## CsCl-type TiCu
DFT (PBEsol) results
net magnetic moment: 0.43 μB/atom

## Os2NiO6 [R-3m]
PBE+U results
net magnetic moment: 0.14 μB/atom

## MoReTe4 [P-6m2]
DFT-LDA results
net magnetic moment: 0.01 μB/atom

## TiCrN2 [P3m1], +0.75% uniaxial strain along [0001]
vdW-DF-cx results
net magnetic moment: 0.56 μB/atom

## CePd2P2 [I4/mmm]
WC results
net magnetic moment: 0.10 μB/atom
measured: saturation moment per atom = 0.328 μB (ThCr2Si2-type tetragonal, single crystal, 2 K, SQUID magnetization)

## LuMnGe2 [Cmmm]
DFT (PBE) results
net magnetic moment: 0.29 μB/atom

## ScSbCo2O6 [R3]
r2SCAN meta-GGA results
net magnetic moment: 0.00 μB/atom

## FeGe2Te2Se [P1]
DFT-LDA results
remark: not the ground state
net magnetic moment: 0.52 μB/atom

## Ni2PCl [P3m1]
DFT (PBEsol) results
net magnetic moment: 0.11 μB/atom

## Ba4Sc2Fe2O9 [Fmmm]
PBE+U results
net magnetic moment: 0.00 μB/atom

## BaY2MnO5 [Immm]
DFT (PBEsol) results
net magnetic moment: 0.46 μB/atom

## spinel CuCr2Se4, uniaxial strain ε = +1.6% along [001]
DFT (PBEsol) results
net magnetic moment: 0.74 μB/atom
measured: unstrained CuCr2Se4 (Fd-3m): saturation moment per atom = 0.7157 μB (single crystal, magnetization)

## CaCoSn2O6 [C2/c]
PBE+U results
net magnetic moment: 0.30 μB/atom

## VWTe4, 2D form, in the TaWTe4 lattice
DFT (PBEsol) results
net magnetic moment: 0.14 μB/atom

## La2Mn3Ir3Ge4 [P2/m], +1.5% biaxial strain in the (001) plane
DFT (PBEsol) results
net magnetic moment: 0.58 μB/atom

## V2Se5 [P2/m], at 3 GPa
r2SCAN meta-GGA results
net magnetic moment: 0.29 μB/atom

## HfZrCrN3 [P3m1]
DFT-LDA results
net magnetic moment: 0.00 μB/atom

## CdCo5O6 [P3m1], at 8 GPa
r2SCAN meta-GGA results
net magnetic moment: 1.25 μB/atom

## Mn6SnBi [P-6m2]
DFT-LDA results
net magnetic moment: 1.48 μB/atom

## B2 FeAl, (001) biaxial strain, ε_∥ = +2.4%, ε_⊥ = 0
DFT (PBEsol) results
net magnetic moment: 0.37 μB/atom

## Ba2CuSe3 [P-6]
DFT-LDA results
net magnetic moment: 0.00 μB/atom

## Ge2MnTe4, 2D form
DFT (PBEsol) results
net magnetic moment: 0.44 μB/atom

## CrVTe4 [P-6m2]
DFT-LDA results
net magnetic moment: 0.13 μB/atom

## alpha-MnS
r2SCAN meta-GGA results
remark: not the ground state
net magnetic moment: 2.49 μB/atom